Simulation summary

crystal, symmetry, system, theory, result, experiment
rocksalt RbF, Fm-3m, on the r2SCAN structure, HSE, computed direct band gap 7.78 eV, band gap 10.3 eV
L21-AlTiNi2, -, -, HSEsol, a-axis lattice constant 5.795 Å, a = 5.872 Å (Cu2MnAl type)